DFT results

Q: What does GW (G₀W₀@PBE) give for cubic strontium titanate (under uniaxial strain of -1.5% in the [001] direction, other dimensions fixed)?
A: The calculated direct band gap is 3.681 eV.
Experimentally, unstrained SrTiO3 (cubic perovskite, Pm-3m) has a smallest direct gap of 3.77 eV (single crystal, 300 K, spectroscopic ellipsometry).

Q: What does rev-vdW-DF2 give for PbSnI4 [#166] (under biaxial strain of +1% in the (0001) plane)?
A: The cell length a is 4.572 Å, the cell parameter along the c axis is 41.87 Å, the density is 5.480 g/cm3, the mean NN distance is 3.233 Å, the shortest Sn–neighbor distance in the first coordination shell is 3.215 Å and the maximum distance from Sn to its first-shell neighbors is 3.215 Å.

Q: What does DFT-LDA give for SrCaTi2O6 [#121] (pressurized to 4 GPa)?
A: The atomic volume is 10.9 Å³ per atom.

Task: estimate the PET-OMat-S (machine-learned potential) result for IrPdNi2Si4 [#6].
Answer: polycrystalline shear modulus in the Voigt-Reuss-Hill approximation 69.56 GPa and VRH Young's modulus 183.4 GPa

Q: What does DFT (PBE) give for Pd14Ni6Bi7 [#148]?
A: The atomic volume is 17.4 Å³ per atom.

Q: What does DFT (PBEsol) give for NbWSi [#189] (in the unit cell of NbMnSi)?
A: The mean NN distance is 2.445 Å and the mean W-site bond distance (CN = 12) is 2.672 Å.

Q: What does DFT (PBE) give for Co2CO [#187] (in the unit cell of Cr2CO)?
A: The mean NN distance is 2.018 Å and the mean Co-site bond distance (CN = 6) is 2.059 Å.

Task: estimate the DFT (PBE) result for Cs2Au2Br5I [#42].
Answer: average electron effective mass 0.21 m_e